{"compound": "trigonal LiLaTe2", "space_group": "P3m1", "method": "TM", "remark": "doubtful: the cell isn't fully relaxed", "cell volume per atom [Å³ per atom]": 33.6}
{"compound": "HfWNbC3", "space_group": "I4mm", "method": "PBEsol", "cell volume per atom [Å³ per atom]": 11.1}
{"compound": "monoclinic AgAuSe", "space_group": "P21/m", "method": "HSE06", "cell volume per atom [Å³ per atom]": 27.0}
{"compound": "cubic CuAg", "space_group": "Fd-3m", "method": "PET-OMAD-S (machine-learned potential)", "cell volume per atom [Å³ per atom]": 14.2}
{"compound": "Co2FeSn3", "space_group": "Cmmm", "method": "HSE12s", "remark": "not the ground state; doubtful", "cell volume per atom [Å³ per atom]": 20.0}
{"compound": "Rb2CaThO4", "space_group": "P2/m", "method": "MS1", "cell volume per atom [Å³ per atom]": 18.7}
{"compound": "tetragonal ZrOS", "space_group": "P4/nmm", "method": "LDA", "cell volume per atom [Å³ per atom]": 13.1, "experiment": "ZrOS (P213): volume = 15.40 Å³/atom (diffraction)"}
{"compound": "monoclinic Ag2LiAsTe2Se2", "space_group": "C2", "method": "PBEsol", "cell volume per atom [Å³ per atom]": 26.9}